r²SCAN+rVV10 predicts that Cs2NiP2S6 [P21/c] (temperature: 300 K) has a lattice thermal conductivity (k_L) of 1.0 W/(m K), a phonon thermal conductivity of the isotopically pure crystal of 1.0 W/(m K), a lattice thermal conductivity of a polycrystal with 100 nm grains of 0.85 W/(m K), a lattice thermal diffusivity (D_lat) of 0.74 mm²/s, an isochoric volumetric heat capacity of 1.40 MJ/(m³ K) and a C_v-weighted anharmonic phonon linewidth as % of frequency of 4.1.
r²SCAN+U predicts that Sr2Mn2SnO8 [C2/m] (temperature: 600 K) has a lattice thermal conductivity (κ_l) along [100] of 4.5 W/(m K), a lattice thermal conductivity along [010] of 4.9 W/(m K) and a κ_L along c of 6.7 W/(m K).
r2SCAN meta-GGA predicts that scheelite strontium tungstate (temperature: 300 K) has a lattice thermal conductivity (κ_l) along [100] of 3.2 W/(m K), a lattice thermal conductivity along [010] of 3.2 W/(m K) and a κ_L along c of 3.0 W/(m K). When SrWO4 (I41/a) is measured, the thermal conductivity is 3.133 W/(m K) (in the basal plane, 303.15 K, laser flash diffusivity with DSC specific heat) and the thermal conductivity is 2.948 W/(m K) (scheelite, along c).
r2SCAN meta-GGA predicts that CuIrSiS4 [Imma] (temperature: 300 K) has a lattice thermal conductivity (κ_l) along [100] of 16 W/(m K), a lattice thermal conductivity along [010] of 19 W/(m K) and a κ_L along c of 17 W/(m K).
r2SCAN meta-GGA gives BaSi4O9 [P-6c2] (temperature: 600 K) a lattice thermal conductivity (κ_l) along [100] of 2.2 W/(m K), a lattice thermal conductivity along [010] of 2.2 W/(m K) and a κ_L along c of 5.2 W/(m K).
r2SCAN meta-GGA predicts that rorisite (calcium fluorochloride) (temperature: 300 K) has a lattice thermal conductivity (κ_l) along [100] of 4.5 W/(m K), a lattice thermal conductivity along [010] of 4.5 W/(m K) and a κ_L along c of 2.0 W/(m K).
r2SCAN meta-GGA gives Bi2MgPtO6 [P21/c] (temperature: 600 K) a lattice thermal conductivity (k_L) of 2.3 W/(m K), a phonon thermal conductivity of the isotopically pure crystal of 2.3 W/(m K), a lattice thermal conductivity of a polycrystal with 100 nm grains of 1.9 W/(m K), a lattice thermal diffusivity (D_lat) of 0.73 mm²/s, an isochoric volumetric heat capacity of 3.10 MJ/(m³ K) and a C_v-weighted anharmonic phonon linewidth as % of frequency of 6.4.
r²SCAN+U predicts that BaYCuCoO5 [P4mm] (temperature: 300 K) has a lattice thermal conductivity (k_L) of 4.9 W/(m K), a phonon thermal conductivity of the isotopically pure crystal of 4.9 W/(m K), a lattice thermal conductivity of a polycrystal with 100 nm grains of 3.6 W/(m K), a lattice thermal diffusivity (D_lat) of 1.8 mm²/s, an isochoric volumetric heat capacity of 2.71 MJ/(m³ K) and a C_v-weighted anharmonic phonon linewidth as % of frequency of 2.8.
r2SCAN meta-GGA gives magnesium tin nitride (MgSnN2) [Pna21] (temperature: 300 K) a lattice thermal conductivity (κ_l) along [100] of 44 W/(m K), a lattice thermal conductivity along [010] of 43 W/(m K) and a κ_L along c of 48 W/(m K).
r²SCAN+U gives BaMn2V2O8 [I41/acd] (at 600 K) a lattice thermal conductivity (κ_l) along [100] of 1.1 W/(m K), a lattice thermal conductivity along [010] of 1.1 W/(m K) and a κ_L along c of 1.6 W/(m K).
r2SCAN meta-GGA gives barium manganese arsenide (BaMn2As2) [I4/mmm] (temperature: 300 K) a lattice thermal conductivity (κ_l) along [100] of 4.8 W/(m K), a lattice thermal conductivity along [010] of 4.8 W/(m K) and a κ_L along c of 2.6 W/(m K).
r²SCAN+rVV10 predicts that YPSe2S2 [P-1] (temperature: 300 K) has a lattice thermal conductivity (κ_l) along [100] of 2.9 W/(m K), a lattice thermal conductivity along [010] of 2.4 W/(m K) and a κ_L along c of 0.72 W/(m K).
r²SCAN+rVV10 predicts that Sr2Ca3Sb4 [P21/c] (at 600 K) has a lattice thermal conductivity (k_L) of 0.49 W/(m K), a phonon thermal conductivity of the isotopically pure crystal of 0.49 W/(m K), a lattice thermal conductivity of a polycrystal with 100 nm grains of 0.44 W/(m K), a lattice thermal diffusivity (D_lat) of 0.38 mm²/s, an isochoric volumetric heat capacity of 1.29 MJ/(m³ K) and a C_v-weighted anharmonic phonon linewidth as % of frequency of 5.2.
r2SCAN meta-GGA predicts that HgAl2S4 [I-4] (temperature: 300 K) has a lattice thermal conductivity (κ_l) along [100] of 2.8 W/(m K), a lattice thermal conductivity along [010] of 2.8 W/(m K) and a κ_L along c of 2.8 W/(m K).
r2SCAN meta-GGA predicts that CaIrO3 [Pnma] (at 600 K) has a lattice thermal conductivity (k_L) of 4.0 W/(m K), a phonon thermal conductivity of the isotopically pure crystal of 4.0 W/(m K), a lattice thermal conductivity of a polycrystal with 100 nm grains of 3.3 W/(m K), a lattice thermal diffusivity (D_lat) of 1.2 mm²/s, an isochoric volumetric heat capacity of 3.40 MJ/(m³ K) and a C_v-weighted anharmonic phonon linewidth as % of frequency of 4.2.
r2SCAN meta-GGA predicts that Ca5TaN5 [Pbcm] (at 600 K) has a lattice thermal conductivity (k_L) of 2.3 W/(m K), a phonon thermal conductivity of the isotopically pure crystal of 2.3 W/(m K), a lattice thermal conductivity of a polycrystal with 100 nm grains of 2.0 W/(m K), a lattice thermal diffusivity (D_lat) of 0.96 mm²/s, an isochoric volumetric heat capacity of 2.40 MJ/(m³ K) and a C_v-weighted anharmonic phonon linewidth as % of frequency of 4.3.